Crystal  Space group  Theory  Average volume per atom [Å³ per atom]  lab value
MgSnN2  Pna21  DFT-PBEsol  14  -
Sc4SbTe3  I4/mmm  SevenNet-l3i5 (machine-learned potential)  25  -
CsRbPtBi2  No. 63  DFT-PBEsol  38  -
BaSr3Rh2H10  Pmm2  PET-OMat-S (machine-learned potential)  15  -
K2Pb2AsSb  P3m1  DFT-PBEsol  35  -
Ti2AlO5  No. 63  r2SCAN+D3(BJ)  11  -
hexagonal La2O3  P-3m1  SevenNet-0 (machine-learned potential)  17  La2O3 (Ia-3): volume 18.62 Å³/atom (diffraction)
CrSeBr  No. 156  r2SCAN+rVV10  23  -
CrMo2C2  C2/m  hybrid DFT (HSE06)  11  -
Ba3ZnN2O  No. 123  hybrid DFT (HSE06)  22  -
TiNbCo2Al2  No. 6  DFT-PBEsol  14  -
Sn5GeSi2C4  No. 1  DFT (r2SCAN)  19  -
ScCuS2  No. 156  DFT-PBEsol  18  volume 18.40 Å³/atom (diffraction)
CoCu3Sn6  No. 14  DFT (r2SCAN)  20  -
CdNi3O4  No. 223  DFT-PBEsol  10  -
ordered Mo0.25W0.75Pt  No. 42  PET-OMAD-S (machine-learned potential)  15  -